First-principles data

- Au4 Bi4 Gd3 (space group P-43m, no. 215): r2SCAN maximum atomic magnetic moment μ_max 7.07 Bohr magnetons, magnetisation μ_0M 0.00 T, magnitude of the spin polarisation P at the Fermi energy 0.0 %, FM stabilisation energy against the most favourable competing order -10.1 meV per magnetic atom
- B2 Cr1 Li1 Ni1 O6 (space group R3, no. 146): r2SCAN+U maximum atomic magnetic moment μ_max 2.43 Bohr magnetons, magnetisation μ_0M 0.12 T, FM stabilisation energy against the most favourable competing order -17.9 meV per magnetic atom
- MnTe2 (manganese ditelluride) (space group P-3m1, no. 164): HSE06 maximum atomic magnetic moment μ_max 4.08 Bohr magnetons, magnetisation μ_0M 0.44 T, FM stabilisation energy against the most favourable competing order 75 meV per magnetic atom [observed: MnTe2 (cubic, Pa-3): ordered moment = 5 μB (for Mn, 4.2 K)]
- Cu1 Fe2 K1 S4 (space group I-4m2, no. 119): r2SCAN maximum atomic magnetic moment μ_max 3.39 Bohr magnetons, magnetisation μ_0M 0.00 T, FM stabilisation energy against the most favourable competing order -426 meV per magnetic atom
- B12 Ce3 N2 (space group I4/mmm, no. 139): r2SCAN maximum atomic magnetic moment μ_max 0.97 Bohr magnetons, magnetisation μ_0M 0.17 T, magnitude of the spin polarisation P at the Fermi energy 70 %
- Cl6 Rb1 V1 W1 (space group P3m1, no. 156): r2SCAN+U maximum atomic magnetic moment μ_max 2.42 Bohr magnetons, magnetisation μ_0M 0.00 T, FM stabilisation energy against the most favourable competing order -159 meV per magnetic atom
- Mn2 O10 Sr5 Y2 (space group R-3m, no. 166): r2SCAN+U maximum atomic magnetic moment μ_max 4.11 Bohr magnetons, magnetisation μ_0M 0.00 T, FM stabilisation energy against the most favourable competing order -87 meV per magnetic atom
- Ce1 Ge3 Rh1 (space group I4mm, no. 107): r2SCAN (remark: the magnetic order is undecided) maximum atomic magnetic moment μ_max 0.96 Bohr magnetons, magnetisation μ_0M 0.00 T, magnitude of the spin polarisation P at the Fermi energy 0.0 %, FM stabilisation energy against the most favourable competing order -3 meV per magnetic atom [observed: ordered moment = 0.45 μB (for Ce, powder neutron diffraction)]
- Co1 Mn2 O6 Re1 (space group P1, no. 1): r2SCAN+U maximum atomic magnetic moment μ_max 4.08 Bohr magnetons, magnetisation μ_0M 0.21 T, FM stabilisation energy against the most favourable competing order -26 meV per magnetic atom
- Th4SnI4 (space group Ibam): r2SCAN+rVV10 maximum atomic magnetic moment μ_max 0.05 Bohr magnetons, magnetisation μ_0M 0.01 T, magnitude of the spin polarisation P at the Fermi energy 16 %
- Gd4 La1 N5 (space group R-3m, no. 166): r2SCAN maximum atomic magnetic moment μ_max 6.93 Bohr magnetons, magnetisation μ_0M 2.04 T, magnitude of the spin polarisation P at the Fermi energy 100 %, FM stabilisation energy against the most favourable competing order 1 meV per magnetic atom
- B2 Fe4 Mn1 Si1 (space group I4/mcm, no. 140): r2SCAN maximum atomic magnetic moment μ_max 2.59 Bohr magnetons, magnetisation μ_0M 1.63 T, magnitude of the spin polarisation P at the Fermi energy 18 %, FM stabilisation energy against the most favourable competing order 53 meV per magnetic atom [observed: B2 Fe4 Mn1 Si1 (alloy, tetragonal Cr5B3 type, I4/mcm): saturation moment per atom = 1.065 μB (5 K, SQUID magnetometry)]
- Cr1 F6 K1 Mn1 (space group F-43m, no. 216): r2SCAN+U maximum atomic magnetic moment μ_max 4.23 Bohr magnetons, magnetisation μ_0M 0.72 T, FM stabilisation energy against the most favourable competing order 9 meV per magnetic atom
- Br7 Mn2 Ti1 (space group Cm, no. 8): r2SCAN (remark: the magnetic order is undecided) maximum atomic magnetic moment μ_max 4.47 Bohr magnetons, magnetisation μ_0M 0.00 T, FM stabilisation energy against the most favourable competing order -3 meV per magnetic atom
- Co1 F6 Fe1 Na1 (space group P312, no. 149): r2SCAN+U (remark: the magnetic order is undecided) maximum atomic magnetic moment μ_max 4.09 Bohr magnetons, magnetisation μ_0M 0.21 T
- Na1 Ni3 O6 (space group Cm, no. 8): r2SCAN (remark: the magnetic order is undecided) maximum atomic magnetic moment μ_max 0.45 Bohr magnetons, magnetisation μ_0M 0.10 T, magnitude of the spin polarisation P at the Fermi energy 100 %, FM stabilisation energy against the most favourable competing order 1 meV per magnetic atom
- Fe3 In1 N1 (space group Pm-3m, no. 221): r2SCAN maximum atomic magnetic moment μ_max 2.29 Bohr magnetons, magnetisation μ_0M 0.00 T, magnitude of the spin polarisation P at the Fermi energy 0.0 %, FM stabilisation energy against the most favourable competing order -14 meV per magnetic atom
- Mn2SnO6 (space group P42/mnm): r2SCAN maximum atomic magnetic moment μ_max 2.46 Bohr magnetons, magnetisation μ_0M 0.00 T, FM stabilisation energy against the most favourable competing order -41 meV per magnetic atom
- As2 Fe1 O7 (space group C2, no. 5): r2SCAN+U (remark: the magnetic order is undecided) maximum atomic magnetic moment μ_max 3.66 Bohr magnetons, magnetisation μ_0M 0.38 T, magnitude of the spin polarisation P at the Fermi energy 100 %, FM stabilisation energy against the most favourable competing order 3 meV per magnetic atom
- Ag1 Ba2 O8 P2 (space group C2/m, no. 12): HSE06 maximum atomic magnetic moment μ_max 0.52 Bohr magnetons, magnetisation μ_0M 0.00 T, FM stabilisation energy against the most favourable competing order -21 meV per magnetic atom
- Cs1 F5 Re1 (space group C2/m, no. 12): r2SCAN maximum atomic magnetic moment μ_max 1.41 Bohr magnetons, magnetisation μ_0M 0.00 T, FM stabilisation energy against the most favourable competing order -62 meV per magnetic atom
- Na4 Ni1 O4 (space group P-1, no. 2): r2SCAN maximum atomic magnetic moment μ_max 1.99 Bohr magnetons, magnetisation μ_0M 0.39 T
- L21 Pd2MnSn: r2SCAN+rVV10 maximum atomic magnetic moment μ_max 4.18 Bohr magnetons, magnetisation μ_0M 0.79 T, magnitude of the spin polarisation P at the Fermi energy 10 %, FM stabilisation energy against the most favourable competing order 31 meV per magnetic atom [observed: ordered moment = 4.2 μB (for Mn), saturation moment per atom = 1.058 μB (saturation magnetisation)]
- TlCoCl3 (thallium cobalt trichloride) (space group R-3c, no. 167): r2SCAN+U maximum atomic magnetic moment μ_max 2.65 Bohr magnetons, magnetisation μ_0M 0.00 T, FM stabilisation energy against the most favourable competing order -75 meV per magnetic atom
- hexagonal vanadium disilicide: r2SCAN (remark: the magnetic order is undecided) maximum atomic magnetic moment μ_max 0.18 Bohr magnetons, magnetisation μ_0M 0.06 T, magnitude of the spin polarisation P at the Fermi energy 16 %, FM stabilisation energy against the most favourable competing order 1 meV per magnetic atom
- KMnFeAs2 (space group P42/mmc): r2SCAN maximum atomic magnetic moment μ_max 3.58 Bohr magnetons, magnetisation μ_0M 0.00 T, magnitude of the spin polarisation P at the Fermi energy 0.0 %, FM stabilisation energy against the most favourable competing order -375.4 meV per magnetic atom
- Cs1 Ni1 O2 (space group I-42d, no. 122): PBE+U maximum atomic magnetic moment μ_max 1.77 Bohr magnetons, magnetisation μ_0M 0.00 T, FM stabilisation energy against the most favourable competing order -254 meV per magnetic atom
- Br3 Tl1 V1 (space group P63/mmc, no. 194): r2SCAN+U+rVV10 maximum atomic magnetic moment μ_max 2.52 Bohr magnetons, magnetisation μ_0M 0.00 T, FM stabilisation energy against the most favourable competing order -99 meV per magnetic atom
- H6 Ni1 Yb2 (space group I4/mmm, no. 139): r2SCAN maximum atomic magnetic moment μ_max 0.74 Bohr magnetons, magnetisation μ_0M 0.00 T, magnitude of the spin polarisation P at the Fermi energy 0.0 %, FM stabilisation energy against the most favourable competing order -32.7 meV per magnetic atom
- Cl6 Tc1 V1 (space group P312, no. 149): r2SCAN+U maximum atomic magnetic moment μ_max 2.35 Bohr magnetons, magnetisation μ_0M 0.00 T
- BeMnCrO4 (space group P21/c): r2SCAN+U maximum atomic magnetic moment μ_max 3.38 Bohr magnetons, magnetisation μ_0M 0.54 T, FM stabilisation energy against the most favourable competing order -21 meV per magnetic atom
- CrF2 (chromous fluoride) (space group P21/c, no. 14): r2SCAN maximum atomic magnetic moment μ_max 3.10 Bohr magnetons, magnetisation μ_0M 1.19 T, FM stabilisation energy against the most favourable competing order 1.6 meV per magnetic atom [observed: ordered moment = 3.96 μB (for Cr, 4.2 K)]